First-principles data

Compound & Space group & System & Theory & Theoretical E$_{g}$^dir [eV] & lab value \\
\hline
ZnO & I4/m & (110) slab, 17.4 Å film & HSEsol & 2.849 & bulk ZnO (P63mc): band gap 3.3 eV (298 K) \\
Sr2ZnPAs & Cmc21 & (100) surface, 4.2 Å film & HISS & 1.013 & - \\
Ba$_{2}$SeTe & Pmmn & (100) slab, 11.9 Å film & HSEsol & 2.096 & - \\
SrSiAs$_{2}$O$_{8}$ & C2/m & (100) slab, 3.9 Å film & HSEsol & 1.123 & - \\
Ga2NP & - & (110) film, about 9 Å thick (on the ordered crystal's own axes), with Sb for the outermost P & LDA & 1.464 & - \\
Sc$_{4}$N$_{2}$Se$_{3}$ & C2/m & (010) slab, 5.5 Å film & PBEsol & 0.494 & - \\
YHOS & P2$_{1}$/m & - & HISS & 4.759 & - \\
SrLaAgSTe$_{2}$ & Cmcm & (010) slab, 21.6 Å film & HISS & 2.040 & - \\
Ca$_{2}$MgO$_{3}$ & Immm & (001) slab, 9.8 Å film & HSE06 & 3.101 & - \\
Sn$_{2}$HgS$_{3}$ & I4/mmm & (110) slab, 11.5 Å film & HSE06 & 1.570 & - \\
MgPb$_{2}$Se$_{3}$ & P$\bar{3}$m1 & (10$\bar{1}$0) slab, 10.8 Å film & HSE06 & 1.329 & - \\
MgAgCl$_{3}$ & R$\bar{3}$ & (11$\bar{2}$0) slab, 13.0 Å film & HSE06 & 4.375 & - \\
corundum-type In2O3 & R-3c & (11-20) surface, 8.3 Å film & HSE06 & 2.092 & bulk In2O3 (cubic bixbyite, Ia-3): band gap 2.7 eV (single crystal, photoemission) \\
Sr$_{2}$SbBr & R$\bar{3}$m & (11$\bar{2}$0) slab, 4.7 Å film & HSE06 & 1.743 & - \\
Cs$_{2}$PbCl$_{2}$Br$_{2}$ & I4/mmm & (100) slab, 11.2 Å film & PBEsol & 2.993 & - \\
Na2Cu2ZrS4 & C2/m & - & SCAN+rVV10 & 0.211 & - \\
Cs$_{2}$ZrCl$_{4}$Br$_{2}$ & C2/m & (100) slab, 12.8 Å film & HSE06 & 4.572 & - \\
NaPSe$_{3}$ & C2/m & - & HSE06 & 2.443 & - \\
BaMgBiH & P4/nmm & (100) slab, 9.4 Å film & EV93 & 1.035 & - \\
MgCdSSe & Pm & (010) surface, 18.7 Å film & HSE12 & 3.198 & - \\
Hf$_{2}$TiS$_{5}$Se & Cm & 2D form, 3 layers & HSE06+D3 & 1.285 & - \\
K$_{2}$PtH$_{4}$ & P4$_{2}$/mnm & (100) slab, 8.3 Å film & HSE06 & 4.051 & - \\
Ca$_{2}$NF & Fd$\bar{3}$m & (001) slab, 4.9 Å film & PBEsol+D3(BJ) & 1.795 & - \\
Cd$_{2}$Hg$_{3}$Te$_{5}$ & Imm2 & (100) slab, 4.6 Å film & PBEsol+D3 & 1.857 & - \\
Ca3SeC3 & P-6m2 & (11-20) surface, 6.1 Å film & HSE06 & 0.879 & - \\
UPb$_{2}$TeO$_{8}$ & P2$_{1}$/c & (001) slab, 11.9 Å film & HSE06 & 3.638 & - \\
MgCd$_{2}$Se$_{3}$ & P$\bar{3}$m1 & (10$\bar{1}$0) slab, 10.3 Å film & r2SCAN & 0.783 & - \\
InAlAsSb & Pmn2$_{1}$ & (110) slab, 3.7 Å film & N12-SX & 2.443 & - \\
La$_{5}$PAs$_{4}$ & Immm & (100) slab, 4.3 Å film & LDA & 0.850 & - \\
In4AlP4Sb & I-4m2 & (100) surface, 4.2 Å film & HSE06 & 1.543 & - \\
AgAuAl$_{2}$O$_{4}$ & P$\bar{6}$m2 & - & HSE12s & 2.921 & - \\
Li4BaBi2 & R-3m & (10-11) surface, 12.4 Å film & HSE06 & 1.336 & - \\